Calculated properties

C6H8Br4Hg2N2 (#2), on the lattice of C6H8Cl4Hg2N2
functional: rVV10
computed band gap: 1.94 eV

FeIrPt6 (#139)
functional: WC
magnetic moment: 0.55 μ_B/atom

VPt7 (#225)
functional: PET-OMat-S (machine-learned potential)
heat of formation: -0.21 eV/atom

HgSnBi (#107)
functional: RPA@r2SCAN
remark: doubtful: it includes the strain energy of another functional's geometry
heat of formation: 0.12 eV/atom

Cd3HfRh8 (#156), on the lattice of Mg3HfRh8
functional: HSE06
DOS within ~0.4 eV of E_F: 0.437 states/eV per atom

SrZnS2O8 (P-3)
functional: TASK
electron effective mass m*: 0.65 m0

Sn4Pb (#164)
functional: LDA
DOS within ~0.2 eV of E_F: 0.526 states/eV per atom

BaPbHgO2Br2 (Cm)
functional: r2SCAN
unit-cell parameter a: 12.02 Å
unit-cell edge length b: 4.152 Å
c: 8.374 Å
mass density: 6.919 g/cm³
mean NN distance: 2.508 Å
conventional unit-cell parameter β: 122.2 deg

LaAg2Si2 (#139)
functional: HSE06
computed band gap: 0.00 eV

Y2Mo2O7 pyrochlore, +0.8% uniaxial strain along [001]
functional: r2SCAN
mass density: 5.879 g/cm³
mean NN distance: 2.081 Å
d_min(Y–first shell): 2.227 Å
d_max from Y to its first coordination shell: 2.475 Å
average transverse strain: -0.229 %

HgSbAs (P3m1)
functional: TM
remark: doubtful
average Fermi velocity: 8.332 10⁵ m/s

NiAg7 (#225)
functional: HISS
computed band gap: 0.00 eV

La2MoO6 (#121)
functional: r2SCANh
computed direct band gap: 4.840 eV
median optical transition energy: 9.138 eV
experiment: band gap 3.65 eV (powder, absorption edge from reflection spectrum)

RbAuS2O8 (#2)
functional: HSE06
volume: 15.6 Å³ per atom
experiment: volume 14.54 Å³/atom (diffraction)

ZnSnSeTe (#156)
functional: rVV10
volume: 30.7 Å³ per atom

Cd4OS3 (#31), -1.5% uniaxial strain along [100]
functional: r2SCAN
electron effective mass m*: 0.14 m0

NbNO2F6 (#12), on the lattice of VNO2F6
functional: r2SCAN+D3(BJ)
remark: doubtful
computed direct band gap: 4.329 eV

AgCu2In5 (#8)
functional: r2SCAN+SOC
remark: doubtful: the k-mesh, or the interpolation on it, may be too coarse
DOS within ~0.2 eV of E_F: 0.315 states/eV per atom

LiAgCrO4 (#82), +2.4% uniaxial strain along [001]
functional: HSE06
volume: 15.0 Å³ per atom

CaAg2Al (#194)
functional: PBEsol
heat of formation: -0.29 eV/atom

Sc2TiGe (Cmcm)
functional: WC
DOS within ~0.2 eV of E_F: 1.018 states/eV per atom
electron spin polarization in an energy window around E_F: 0.17 %
maximum spin magnetic moment on a single atom: 1.089 μB

CrRhPtPd (#99)
functional: HSE06
DOS within ~0.4 eV of E_F: 0.545 states/eV per atom
maximum spin magnetic moment on a single atom: 3.257 μB

Cu3AgCd2Si2S8 (#5)
functional: PBEsol
electron effective mass m*: 0.17 m0

ZrTi2Se6 (#12)
functional: MS0
DOS within ~0.2 eV of E_F: 0.083 states/eV per atom